Cd5SSe2Te2 (R3m) by Stillinger-Weber (force field) -> lowest zone-center optical phonon frequency (negative if imaginary) 35.17 cm-1
RbAgCaH4 (I4mm) by G0W0+BSE -> binding energy of the first direct exciton 0.808 eV, photon energy of the first optically allowed exciton resonance 3.136 eV, n_BSE(589 nm) 2.203
MnNi3Ga2 (P-3m1) by HSE06 hybrid DFT (remark: doubtful; without LO-TO splitting) -> highest-frequency Γ mode without LO–TO splitting 264 cm-1
CdZn3Se3Te (P3m1) by r2SCAN meta-GGA -> mean atomic volume 25.7 Å³ per atom
SrThF6 (R-3) by DFT (PBEsol) -> lowest zone-center optical phonon frequency (negative if imaginary) 31.04 cm-1, direction-averaged optical dielectric constant 1.873, isotropically averaged refractive index n(λ → ∞) 1.369, double refraction (n_e − n_o) 0.000
NaSrZnBi (F-43m), fixed NaSrHgBi cell by r2SCAN meta-GGA -> calculated energy gap 0.46 eV
cassiterite (tin(IV) oxide), under uniaxial strain of -3% in the [001] direction, other dimensions fixed by HSE06 hybrid DFT -> calculated direct gap E_g,dir 3.350 eV, energy relative to the unstrained structure 16.81 meV atom⁻¹, tension-positive uniaxial stress -14.82 GPa [measured: SnO2 (P42/mnm): band gap 3.5 eV (n-type electrode)]
epsilon-iron monosilicide (P213) by HSE12 (remark: doubtful: the k-points may have missed a band edge, or a crossing of bands) -> calculated direct gap E_g,dir 2.012 eV [measured: smallest direct gap 0.07 eV (cubic FeSi (B20), single crystal, 7 K, spectroscopic ellipsometry)]
Rb3YCl6 (R-3) by SevenNet-0 (machine-learned potential) (remark: without LO-TO splitting) -> highest-frequency Γ mode without LO–TO splitting 247 cm-1
Ca2Pb3Bi2O2 (P-4m2) by vdW-DF-cx -> elastic stiffness coefficient c33 58.43 GPa, elastic stiffness coefficient c44 16.62 GPa, ν_H 0.334, longitudinal acoustic velocity (polycrystalline average) 3.110 km s⁻¹, polycrystalline shear wave velocity 1.554 km s⁻¹, elastic Debye temperature θ_D 174.8 K
Co2SbAsO2 (P21) by PET-MAD-S 1.6 (machine-learned potential) -> bulk modulus 139 GPa
NaLiAu2F8 (C2/m), under biaxial strain of +3.6% in the (001) plane by HSE06 hybrid DFT (remark: doubtful: two programs disagree under PBEsol) -> lowest zone-center optical phonon frequency (negative if imaginary) -115.6 cm-1
titanium orthosilicate (Cmmm), sheared by +4.5% between the [010] and [001] axes by PET-MAD-S 1.6 (machine-learned potential) -> orientation-averaged phonon thermal conductivity at 300 K 21.20 W m⁻¹ K⁻¹, Tr(κ_L)/3 at 300 K with zero isotopic mass variance 21.36 W m⁻¹ K⁻¹
Sc2ZrTe4 (Cmmm) by r2SCAN meta-GGA -> ΔE_f -1.28 eV atom⁻¹
ZnGePAs (R3m) by HSE06 hybrid DFT -> lowest zone-center optical phonon frequency (negative if imaginary) 70.46 cm-1
SrMgCuSi2 (I-4m2), fixed SrMgAuSi2 cell by r2SCAN meta-GGA -> ρ_0λ along c 23.04 10⁻¹⁶ Ω m²